Simulation summary

rocksalt PbTe; r2SCAN meta-GGA; compression modulus: 42 GPa; vs measured: bulk modulus 39.8 GPa
AgPt2Se4 (P2/m); r²SCAN+rVV10; compression modulus: 81 GPa
CoZn4 (I4/m); r²SCAN+rVV10; compression modulus: 127 GPa
sudburyite (PdSb) (P6_3/mmc); r²SCAN+rVV10; compression modulus: 121 GPa
Sr8PbCu7F32 (Immm); r²SCAN+U; compression modulus: 69 GPa
O16RhZn7 (P-1); r2SCAN meta-GGA; compression modulus: 164 GPa
IrMo5V6 (Immm); r2SCAN meta-GGA; compression modulus: 250 GPa
Heusler GaNi2V; r2SCAN meta-GGA; compression modulus: 206 GPa